Computed values

[MACE-MPA-0 (machine-learned potential)] rhombohedral Cd7 Se1 Te7 Zn1 (space group R3m): enthalpy of formation = -0.50 eV/atom
[vdW-DF2] Cr13CoIr2 (space group P4/mmm) (remark: doubtful): near-Fermi-level density of states (DOS, window half-width ≈ 0.4 eV) = 1.077 states/eV per atom, spin polarization near the Fermi level = 13.11 %, maximum site-projected spin moment = 1.291 Bohr magnetons
[r2SCAN meta-GGA] tetragonal Hf3 Te1 (space group I-4): elastic modulus C33 = 211.7 GPa, elastic modulus C44 = 33.15 GPa, Hill-averaged Poisson ratio = 0.342, polycrystalline P-wave velocity = 3.789 km s⁻¹, shear sound speed (polycrystalline) = 1.858 km s⁻¹, θD from the mean sound velocity = 221.7 K
[r2SCAN meta-GGA] trigonal Co1 Rh5 (space group P-3m1), ε_biax = +1% in the (0001) plane (remark: doubtful): V/N = 13.6 Å³ per atom
[DFT (PBEsol)] tetragonal N1 P1 W3 (space group I4/mcm): enthalpy of formation = -0.13 eV/atom
[HSE06 hybrid DFT] MgSnZn2O4 (space group Pmm2): computed lowest direct bandgap = 2.238 eV
[DFT-LDA] NiO (space group Fm-3m), +1.6% biaxial strain in the (001) plane, other dimensions held (remark: not the ground state): computed Eg = 0.00 eV; vs experimental value: unstrained NiO (NaCl type, Fm-3m): band gap 4.0 eV
[DFT (PBEsol)] tetragonal Cd1 Cr1 Rh2 (space group P4/mmm): V/N = 14.1 Å³ per atom
[MACE-MPA-0 (machine-learned potential)] CaMnZnF6 (space group P312): B0 = 74 GPa
[r2SCAN meta-GGA] monoclinic P3 W2 (space group C2/m): enthalpy of formation = -0.39 eV/atom
[MS0] orthorhombic As1 Bi2 P1 Sc4 (space group Imma), 62% unlike-species pairs, C2/m ordering (remark: doubtful: it includes the strain energy of another functional's geometry): energy relative to the P2/m ordering with 46% unlike pairs = 43.86 meV/atom
[GAM] orthorhombic Mo1 Ni3 (space group Pmmm): V/N = 12.0 Å³ per atom; vs experimental value: Mo1 Ni3 (Pmmn): volume 11.90 Å³/atom (diffraction)
[DFT (PBEsol)] orthorhombic O4 Pd1 Pt1 Rb2 (space group Amm2), +2.4% biaxial strain in (100), no Poisson relaxation: near-Fermi-level density of states (DOS, window half-width ≈ 0.2 eV) = 0.785 states/eV per atom, strain-induced change in total energy = 3.695 meV/atom, average in-plane stress (tensile positive) = 1.312 GPa
[MACE-MPA-0 (machine-learned potential)] rhombohedral As3 B5 P1 Sb1 (space group R3m), ε_biax = +1% in the (10-10) plane: V/N = 14.5 Å³ per atom
[HSE06+D3] In3GaTe2Se2 (space group R3m), +2.4% biaxial strain in the (0001) plane, other dimensions held: computed Eg = 0.42 eV
[DFT (PBEsol)] tetragonal Mn1 Nb1 Ni2 (space group I4/mmm), lattice parameters set to MoMnNi2 values: B0 = 260 GPa